## TiNb2N3 (#63)
r²SCAN results
average volume per atom: 10.3 A^3/atom

## CsCNO (Pnma), (100) surface, 11.7 Å film
GGA-PBE results
ionization potential: 5.66 eV

## beta-NaS (P63/mmc), neutral Na vacancy (site 2 of 2), 32-atom cell, Na-rich
PBE+D3(BJ) results
remark: doubtful: it includes the strain energy of another functional's geometry
E_form: 2.56 eV

## CdCu3O4 (#156), neutral point defect V_O (site 3 of 4), 32-atom cell, μ_i = μ_i(pure element)
PBE+D3(BJ) results
remark: doubtful: it includes the strain energy of another functional's geometry
E_form: 1.20 eV

## ZrHf2C3 (C2/m)
r²SCAN results
average volume per atom: 12.7 A^3/atom

## TaC, slab model of the (110) surface, approximately 8 Å thick
GGA-PBEsol results
length of lattice vector a: 3.389 Å
lattice parameter b: 4.793 Å
average nearest-neighbor distance ⟨d_NN⟩: 2.033 Å
thickness between the outermost atoms: 6.908 Å

## Ba2ZrSnO6 (#225)
GGA-PBE results
G_VRH: 90.28 GPa
modulus of elasticity (Hill average): 222.6 GPa
c11: 265.6 GPa
c12: 75.71 GPa
c44: 87.30 GPa
VRH Poisson's ratio: 0.233

## Sn3S5Se (#156), point defect As_S (site 1 of 5), site fraction 1/20
PBE+D3(BJ) results
theoretical largest gap near E_F: 0.485 eV
theoretical highest occupied to lowest unoccupied eigenvalue gap: 0.000 eV

## Ge7Si (Cmm2), neutral Ge vacancy (site 3 of 5), 32-atom cell, Ge-rich
SevenNet-l3i5 (machine-learned potential) results
E_form: 1.88 eV

## BiSbSe3(100) slab (#62), thickness t = 17.4 Å
PBEsol+D3(BJ) results
EA: 4.30 eV

## BaGe (#63)
LDA results
length of lattice vector a: 4.940 Å
lattice parameter b: 11.80 Å
cell parameter along the c axis: 4.174 Å
lab value: a = 5.057, b = 11.942, c = 4.299 Å (diffraction, on the paper's own axes)

## RuAs4 (P21/c), (010) surface, 10.2 Å film
HSE06 results
remark: doubtful: the step to a band edge, which was taken from another method's bands, may not hold here
ionization potential: 5.28 eV

## PbCdTe2, neutral Te-on-Cd antisite in a sheet, 36-atom cell, from the pure elements
GGA-PBE results
E_form: 1.28 eV

## InGaTe2 (#166)
BLYP results
D(E) averaged from about 0.2 eV below to about 0.2 eV above E_F: 0.430 states/eV per atom
average v_F: 8.955 10⁵ m/s

## YGa3(0001) slab (#194), thickness t = 4.5 Å
PET-MAD-S 1.6 (machine-learned potential) results
surface energy: 0.97 J m⁻²

## HfZr(11-20) slab (#187), thickness t = 6.4 Å
GGA-PBE results
surface energy: 1.76 J m⁻²